- NaRb3O2 (Ibam): PBE magnetic moment 0.00 μB/atom
- UBiTe (P4/nmm): r²SCAN+rVV10 calculated band gap 0.00 eV
- Fe4K13O17 (I-4): r²SCAN+U magnetic moment 0.38 μB/atom
- Li2O (lithia) (P21/m): a learned potential, on a structure that the potential relaxed and DFT didn't volume by a learned potential, on a structure that it relaxed and DFT didn't 7.89 Å³ per atom, formation energy by a learned potential, on a structure that it relaxed and DFT didn't -2.017 eV per atom, energy above rivals by a learned potential, on a structure that it relaxed and DFT didn't 74 meV per atom [observed: Li2O (Fm-3m): volume = 8.22 Å³/atom (diffraction); Li2O (fluorite type, Fm-3m): formation enthalpy = -142.4 kcal/mol (298 K)]
- CrCsTe2 (R3m): r2SCAN magnetic moment 0.00 μB/atom
- Fe4DyLa3O12 (Pm): r²SCAN+U volume 12.0 Å³/atom
- monoclinic Cu2SiS3: HSEsol calculated band gap 2.57 eV [observed: band gap = 2.56 eV (powder)]
- CdBaS2 (Pnma): the Wannier-Mott model (on r²SCAN's masses and permittivity) (remark: by the Wannier-Mott model) calculated binding energy of the exciton that the optical gap counts 0.11 eV
- CuPF6 (R-3): r2SCAN volume 11.7 Å³/atom
- TiCs2S3 (Cmcm): HSEsol calculated band gap 2.18 eV
- Co2FeO3F (Ima2), element: Co: PBEsol+U+V (U and V by linear response) band gap by PBEsol+U+V 1.96 eV
- Co3Fe2Sc (P6/mmm): PBE formation energy -0.14 eV/atom
- zircon-type lanthanum orthophosphate: r2SCAN hole mass in the lightest direction 2.90 mₑ, hole mass in the heaviest direction 7.58 mₑ, density-of-states mass of the holes 5.84 mₑ, holes' distance to the next band at their edge 0.45 eV, holes' least distance to the next band, among the states near their edge 0.00 eV, distance from the holes' edge to the other spin's 0.00 eV
- FeKTe2 (I-42d): r²SCAN+rVV10 density 4.26 g/cm³, energy above competing phases 84 meV/atom, cohesive energy 3.23 eV/atom
- TaHfSrTlO6 (F-43m): r2SCAN density 9.11 g/cm³, energy above competing phases 38 meV/atom, cohesive energy 6.56 eV/atom
- ThBC (C2/m): r2SCAN formation energy -0.57 eV/atom